{"formula": "tetragonal TaRu3Ge2", "sg": "P4/mmm", "xc": "HSE", "remark": "without LO-TO splitting", "highest Γ-point phonon frequency [cm^-1]": 246}
{"formula": "tetragonal Bi2N", "sg": "I41/amd", "xc": "GGA-PBEsol", "remark": "without LO-TO splitting", "highest Γ-point phonon frequency [cm^-1]": 141}
{"formula": "InAlTe2", "sg": "I4/mcm", "xc": "PET-OMAD-S (machine-learned potential)", "remark": "without LO-TO splitting", "highest Γ-point phonon frequency [cm^-1]": 325}
{"formula": "Pt2Au3", "sg": "R-3m", "xc": "GGA-PBEsol", "remark": "without LO-TO splitting", "highest Γ-point phonon frequency [cm^-1]": 167}
{"formula": "tetragonal LaPt5Al2", "sg": "I4/mmm", "xc": "r²SCAN", "remark": "without LO-TO splitting", "highest Γ-point phonon frequency [cm^-1]": 341}
{"formula": "Ti3Al5", "sg": "Pmmm", "xc": "HSE", "remark": "without LO-TO splitting", "highest Γ-point phonon frequency [cm^-1]": 356}
{"formula": "rhombohedral rubidium hexafluorobromate(V) (RbBrF6)", "sg": "R-3m", "case": "-1.5% equibiaxial strain in (10-10)", "expt.": "unstrained RbBrF6 (R-3): highest zone-centre phonon = 564 cm⁻¹ (powder, Raman spectroscopy at room temperature)", "xc": "PET-OMat-S (machine-learned potential)", "remark": "without LO-TO splitting", "highest Γ-point phonon frequency [cm^-1]": 539}
{"formula": "trigonal BaCo2F6", "sg": "P-31m", "case": "uniaxial [11-20] strain of +2.4%, laterally clamped", "xc": "GGA-PBEsol", "remark": "without LO-TO splitting", "highest Γ-point phonon frequency [cm^-1]": 431}